Calculated properties

DFT-r2SCAN run on La2UN3 [Immm] finished: maximum local moment m_max = 1.24 μB, net magnetization = 0.00 T, abs(P(EF)) = 0.0 %, energy of the lowest non-ferromagnetic order relative to the ferromagnetic state = -12 meV per magnetic atom
DFT (LDA) run on LiCuNbO4 [C2/c] finished: calculated band gap = 0.50 eV
DFT-r2SCAN run on Sr3Cu2Fe2O5Se2 [I4/mmm] finished: total magnetic moment per atom = 0.00 μ_B/atom
DFT-HSE06 run on LuAcS3 [Cmcm] finished: calculated direct band gap = 2.26 eV
DFT-r2SCAN run on TlInMo2O8 [P-3m1] finished: atomic volume = 18.4 A^3/atom
DFT-HSE06 run on CdGa4Sb4Te [Imm2] finished: calculated band gap = 0.86 eV; vs measured: CdGa4Sb4Te (alloy, F-43m): band gap 0.8 eV (300 K, handbook value)
DFT-r2SCAN run on MgZrNb2N4 [Pnnm] finished: total magnetic moment per atom = 0.00 μ_B/atom
DFT-PBEsol run on RbLuAgTe4 [P4/nmm] finished: E_f = -0.74 eV atom⁻¹
DFT-HSE06 run on LiAlTe2 [P3m1] finished: calculated direct band gap = 1.01 eV
DFT-PBE run on MoAlB MAB phase finished: shear modulus = 140.9 GPa, E-modulus = 346 GPa; vs measured: shear modulus 151.2 GPa (layered orthorhombic MoAlB, ceramic, 300 K, resonant ultrasound spectroscopy), Young's modulus 372.9 GPa (layered orthorhombic MoAlB, ceramic, 300 K, resonant ultrasound spectroscopy)
DFT-HSE06 run on K3LuBr6 [P-31c] finished: calculated band gap = 5.87 eV
r²SCAN+U run on Cr2OF5 [I-4m2] finished: density = 2.81 g/cc, energy above the lowest-energy combination of other phases = 73 meV atom⁻¹
r²SCAN+rVV10 run on KLiCdS2 [I-4m2] finished: density = 3.25 g/cc, energy above the lowest-energy combination of other phases = 26 meV atom⁻¹, atomization energy per atom = 3.22 eV atom⁻¹
DFT-r2SCAN run on CdSeO3 [Pnma] finished: density = 5.84 g/cc, energy above the lowest-energy combination of other phases = -57 meV atom⁻¹, atomization energy per atom = 3.54 eV atom⁻¹
DFT-r2SCAN run on Zr6Sn2Si [P-62m] finished: E_f = -0.68 eV atom⁻¹
DFT-PBE run on RbCdCl3 [Pnma] finished: density = 3.47 g/cc, energy above the lowest-energy combination of other phases = -17 meV atom⁻¹, atomization energy per atom = 2.67 eV atom⁻¹